DFT results

According to PET-OMat-S (machine-learned potential), a neutral Hf interstitial in ZrSi2-type HfGe2 (30-atom cell, Ge-rich) has an E_form of 4.95 eV.

At the DFT-PBEsol level, a (11-20) slab of NiHgAl4 (R-3m, No. 166) (4.1 Å film) shows a work function φ of 4.34 eV.

At the DFT-r2SCAN level, Al replacing In in Heusler LuAu2In (25% Al) shows a lattice parameter a of 6.826 Å, an average bond length at the dopant site (8 nearest neighbors) of 2.847 Å and a relative variation of the volume per atom of -1.933 %.

According to HSE06@PBE, a 2D sheet of AlGa3Se2S2 (remark: doubtful) has an electron affinity (EA) of 3.35 eV.

At the DFT-PBE level, K2AgGaF6 (Fm-3m, No. 225) shows a density of 3.756 g/cm3, a ⟨dNN⟩ of 2.207 Å, a lattice parameter a of 8.680 Å and a mean nearest-neighbour (NN) distance of potassium for a coordination number of 12 of 3.078 Å.

At the DFT-PBEsol level, a sheet of TaSe2 shows a DOS within ~0.4 eV of EF of 0.498 states/eV per atom.

At the rev-vdW-DF2 level, PbBrI (R3m, No. 160) shows a lattice parameter a of 4.499 Å, a lattice parameter c of 20.08 Å, a density of 5.858 g/cm3, a ⟨dNN⟩ of 3.129 Å and an average interlayer spacing of 6.694 Å.

Measurements on Mo0.5W0.5Se2 (monolayer, P63/mmc) find an optical gap of 1.57 eV (monolayer, 300 K, photoluminescence). At the HSEsol level, ordered Mo0.5W0.5Se2 (P-6m2, No. 187) shows a calculated maximum gap around the Fermi energy of 1.256 eV and a calculated E_LUMO − E_HOMO of 1.256 eV.

According to DFT-PBEsol, the (110) surface of TaAl (P4/mmm) (9.9 Å film) has a work function φ of 4.19 eV.

At the DFT-r2SCAN level, Au replacing Pb (site 1 of 6) in ordered PbSe0.5Te0.5 (Pm, No. 6) (1 in 12) shows a lattice parameter a of 7.794 Å, a cell parameter along the b axis of 4.446 Å, a lattice parameter c of 10.94 Å, an average bond length at the dopant site (6 nearest neighbors) of 2.976 Å and a relative variation of the volume per atom of -2.021 %.

According to DFT (LDA), a (11-20) slab of NiAl (R-3m, No. 166) (5.5 Å film) (remark: doubtful: it includes the strain energy of another functional's geometry) has a specific surface energy of 2.02 J m-2.

According to SCAN, tetragonal ZrAl3 has a DOS within ~0.4 eV of EF of 0.255 states/eV per atom.

According to DFT (LDA), a (010) slab of beta-WP2 (22.2 Å film) has a specific surface energy of 1.82 J m-2.

At the DFT-r2SCAN level, Mn substituting for Cr in TiCrN2 (P4/mmm) (1 in 8) shows a ΔE_sub of 0.21 eV.

Experimentally, ZrSSe (P-3m1) has a band gap of 1.46 eV (single crystal, n-type, approximate). At the HSE06@PBE level, a neutral S-on-Se antisite in ZrSSe (P3m1, No. 156) (27-atom cell) shows a calculated maximum gap around the Fermi energy of 1.444 eV and a calculated E_LUMO − E_HOMO of 1.444 eV.

Experiment gives bulk Li2GeO3 (Cmc21) an optical gap of 6.0 eV. According to PBE+D3(BJ), a (100) slab of Li2GeO3 (Cmc21, No. 36) (9.7 Å film) has a calculated VBM–CBM gap of 3.87 eV.

According to DFT (LDA), a (100) slab of Hf4CN2 (I4/mmm, No. 139) (8.9 Å film) has a specific surface energy of 1.96 J m-2.

At the DFT-r2SCAN level, MgZnO2 (P3m1) shows a lattice parameter a of 3.261 Å and a lattice parameter c of 5.135 Å.

At the DFT (LDA) level, WTiS2Te2 (P-6m2) shows a DOS within ~0.4 eV of EF of 0.534 states/eV per atom and a largest local magnetic moment (spin contribution) of 0.000 μ_B.

At the rev-vdW-DF2 level, MnFePtNi (P4mm) shows a total magnetic moment per atom of 1.81 μB/atom.

According to mBJ, Sc4O3S3 (R32, No. 155) has a calculated maximum gap around the Fermi energy of 2.317 eV and a calculated E_LUMO − E_HOMO of 2.317 eV.

At the DFT-PBE level, a (100) slab of VCoSi (Pnma, No. 62) (8.9 Å film) shows a specific surface energy of 3.10 J m-2.

According to PW91, a neutral Al-on-Ni antisite in beta′-Ni2TiAl (32-atom cell, from the pure elements) (remark: doubtful: it includes the strain energy of another functional's geometry) has an E_form of 1.10 eV.

According to PET-OMAD-S+D3(BJ) (machine-learned potential), ordered SnSe0.75S1.25 (Cm, No. 8) has a formation energy from the elements of -0.50 eV atom⁻¹.